{"compound": "ordered Ge0.125Si0.875", "space_group": "C2/m", "system": "+1.5% (010) biaxial strain", "method": "Tersoff (force field)", "strain energy [meV per atom]": 5.502, "avg. in-plane stress (+ = tension) [GPa]": 2.821}
{"compound": "Ni3TaGeSi3", "space_group": "Pm", "system": "-0.75% (001) biaxial strain", "method": "PBEsol", "longest Ge–neighbour distance in the first coordination sphere [Å]": 2.879, "strain component in the direction normal to (001) [%]": 0.793}
{"compound": "ordered Ga0.75Al0.25As", "space_group": "P3m1", "system": "uniaxial strain ε = +1.5% along [0001]", "method": "HSEsol", "computed smallest valence-to-conduction band gap at the same k-point [eV]": 1.291, "measured": "Ga0.75Al0.25As (alloy, F-43m): band gap 1.81 eV (film, 300 K, direct, reflectivity)"}
{"compound": "MgCdZn4O6", "space_group": "P2/m", "system": "+1.6% biaxial strain in the (001) plane", "method": "r2SCAN", "unit cell dimension a [Å]": 5.443, "cell length b [Å]": 3.117, "lattice constant c [Å]": 7.424, "density ρ [g/cm^3]": 6.515, "average nearest-neighbor distance ⟨dNN⟩ [Å]": 2.149, "shortest Mg–neighbor distance in the first coordination shell [Å]": 2.171}
{"compound": "ordered Si0.5Ge0.5", "space_group": "P3m1", "method": "PBEsol", "V/N [Å3/atom]": 21}
{"compound": "YIn5N6", "space_group": "P31m", "method": "LDA", "computed smallest valence-to-conduction band gap at the same k-point [eV]": 0.506}
{"compound": "cubic SrRuO3", "space_group": "Pm-3m", "system": "at 2.5 GPa", "method": "PBE", "unit cell dimension a [Å]": 3.943, "density ρ [g/cm^3]": 6.411, "average nearest-neighbor distance ⟨dNN⟩ [Å]": 2.135, "shortest Sr–neighbor distance in the first coordination shell [Å]": 2.788, "longest Sr–neighbour distance in the first coordination sphere [Å]": 2.788, "volumetric strain [%]": -1.497, "measured": "SrRuO3 (orthorhombic perovskite, Pnma) at ambient pressure: density 6518 kg/m³"}
{"compound": "rubidium fluoride (RbF)", "space_group": "P63/mmc", "method": "PBE", "V/N [Å3/atom]": 29, "measured": "RbF (Fm-3m): volume 22.43 Å³/atom (diffraction)"}
{"compound": "PbBF4I", "space_group": "F-43m", "method": "LAK", "computed band-gap energy [eV]": 2.9}
{"compound": "CsCl-type ruthenium monosilicide", "space_group": "Pm-3m", "method": "PBE", "formation energy from the elements [eV/atom]": -0.6, "measured": "RuSi (phase not stated): formation enthalpy -84.5 kJ/mol (298 K)"}
{"compound": "iron (Fe)", "space_group": "Fm-3m", "method": "PBEsol", "remark": "doubtful", "K0 [GPa]": 321, "measured": "Fe (bcc, Im-3m): bulk modulus 160 GPa"}
{"compound": "Ni2PdTiSi4", "space_group": "Pm", "system": "+1.8% shear, axes [001] and [010]", "method": "PBEsol", "computed band-gap energy [eV]": 0.0}
{"compound": "CuAu-ordered InGaSb2", "space_group": "P-4m2", "method": "PBEsol", "V/N [Å3/atom]": 32}
{"compound": "Ga5InP6", "space_group": "Cm", "system": "ε_biax = +3% in the (001) plane, all other strains zero", "method": "PBE", "remark": "doubtful", "mean electronic dielectric constant ε∞": 11.77, "polarization-averaged long-wavelength refractive index": 3.431}
{"compound": "Zn2CdMgS4", "space_group": "P3m1", "method": "PBEsol", "remark": "without LO-TO splitting", "highest Γ-point phonon frequency [cm⁻¹]": 378}
{"compound": "CuPt-ordered GaP0.5As0.5", "system": "uniaxial strain ε = +2.4% along [0001]", "method": "PBE", "strain energy [meV per atom]": 5.010, "applied uniaxial stress (σ > 0 for tension) [GPa]": 3.128}
{"compound": "ordered Mg0.75Zn0.25O", "space_group": "C2/m", "method": "PET-OMAD-S+D3(BJ) (machine-learned potential)", "V/N [Å3/atom]": 9}
{"compound": "ordered CoGe0.4Si0.6", "space_group": "P4/mmm", "system": "+2.25% (001) biaxial strain", "method": "PBEsol", "unit cell dimension a [Å]": 2.811, "lattice constant c [Å]": 14.11, "density ρ [g/cm^3]": 7.807, "average nearest-neighbor distance ⟨dNN⟩ [Å]": 2.407, "shortest Si–neighbor distance in the first coordination shell [Å]": 2.361, "longest Si–neighbour distance in the first coordination sphere [Å]": 2.411}
{"compound": "ZnPbSSe", "space_group": "P-6m2", "method": "optB88-vdW", "V/N [Å3/atom]": 31}
{"compound": "vanadium nitride (VN)", "space_group": "P63mc", "method": "RPBE", "computed band-gap energy [eV]": 0.0, "measured": "VN (NaCl type, Fm-3m): band gap 0 eV (a metal, no gap)"}
{"compound": "NaSb", "space_group": "P21/c", "method": "PBEsol", "V/N [Å3/atom]": 29, "measured": "volume 29.80 Å³/atom (diffraction)"}
{"compound": "PbSnGe2", "space_group": "P-4m2", "method": "MACE-MPA-0 (machine-learned potential)", "G_Hill [GPa]": 14.79, "aggregate Young's modulus Y (VRH) [GPa]": 39.09, "elastic modulus C11 [GPa]": 60.85, "elastic modulus C12 [GPa]": 19.19, "elastic modulus C13 [GPa]": 29.75, "elastic modulus C33 [GPa]": 48.79}
{"compound": "ordered Al0.5In0.5N", "space_group": "P3m1", "method": "MACE-MPA-0+D3(BJ) (machine-learned potential)", "elastic modulus C44 [GPa]": 61.20, "VRH Poisson's ratio": 0.295, "empirically estimated Vickers hardness [GPa]": 11.50, "polycrystalline P-wave velocity [km s⁻¹]": 6.917, "transverse acoustic velocity vT in polycrystalline form [km s⁻¹]": 3.728, "elastic Debye temperature θD [K]": 528.7}
{"compound": "NbTa2N3", "space_group": "P-6", "method": "PBE", "formation energy from the elements [eV/atom]": -1.2}
{"compound": "Zn3SnTe4", "space_group": "P4/mmm", "method": "WC", "computed band-gap energy [eV]": 0.0}
{"compound": "zirconium nitride chloride (ZrNCl)", "system": "freestanding sheet", "method": "revPBE", "E_vac − E_VBM [eV]": 6.6}
{"compound": "palladium monogermanide (PdGe)", "space_group": "P213", "method": "PW91", "DOS within ~0.2 eV of EF [states/eV per atom]": 0.304}
{"compound": "GeSi2O6", "space_group": "C222", "system": "+1% (001) biaxial strain", "method": "HSE06@PBE", "computed smallest valence-to-conduction band gap at the same k-point [eV]": 6.775}
{"compound": "boron nitride (BN)", "space_group": "P-6m2", "system": "+2% (0001) biaxial strain", "method": "GW (G0W0@PBE)", "computed band-gap energy [eV]": 5.6, "measured": "unstrained BN (P-6m2): optical gap 6.04 eV (deep-UV cryogenic micro-photoluminescence of the exciton)"}
{"compound": "ZnAgCd2", "space_group": "Fm-3m", "method": "RPBE", "DOS within ~0.2 eV of EF [states/eV per atom]": 0.229, "mean magnitude of the group velocity on the Fermi surface [10⁵ m/s]": 13.84}
{"compound": "TiSnBa2O6", "space_group": "P4mm", "system": "+4.5% shear, axes [001] and [100]", "method": "SevenNet-0 (machine-learned potential)", "strain energy [meV per atom]": 7.865, "stress in shear [GPa]": 3.997}
{"compound": "NbWSe4", "space_group": "P-6m2", "method": "r2SCAN", "DOS within ~0.2 eV of EF [states/eV per atom]": 0.460}